tantala (Ta2O5) in Pbam
functional: r²SCAN
volume: 17.3 Å³/atom
experimental value: Ta2O5 (Pmmm): volume = 12.73 Å³/atom (diffraction)

KAg2PS4 in I-42m
functional: PBEsol+D3
hole mass (harmonic mean over directions): 0.432 m_e

NaGaSSe in R3m
functional: LDA
theoretical band gap: 0.31 eV

GeTi2O6 in C2
functional: GGA-PBEsol
theoretical smallest direct gap: 3.751 eV

FeMn2Ni in P2/m
functional: GGA-PBEsol
remark: doubtful
energy of formation: 0.06 eV/atom

LiNiPO4 in R-3
functional: GGA-PBEsol
largest spin moment on one atom: 1.590 μB
experimental value: LiNiPO4 (olivine, Pnma): ordered moment = 2.2 μB (for Ni)

Na2FCl in P4/mmm
functional: HSE06@PBE
theoretical smallest direct gap: 7.142 eV

RuCoSi2 in P4/mmm
functional: BLYP
density of states within about 0.2 eV of the Fermi level: 0.424 states/eV per atom
mean Fermi velocity: 4.210 10⁵ m/s

Ge3Si in P3m1
functional: Tersoff (force field)
volume: 21.9 Å³/atom

TiSi3C4 in P3m1, -3% uniaxial strain along [11-20]
functional: GFN1-xTB (tight binding)
hole mass (harmonic mean over directions): 1.271 m_e
energy relative to the unstrained cell: 9.761 meV/atom
uniaxial stress, positive in tension: -9.256 GPa

anatase-type tin dioxide
functional: GGA-PBEsol
remark: doubtful
hole mass (harmonic mean over directions): 3.866 m_e

ZrPtS4 in P2/c
functional: PBE+D3(BJ)
density: 5.708 g/cm³
mean distance to the nearest neighbour: 2.440 Å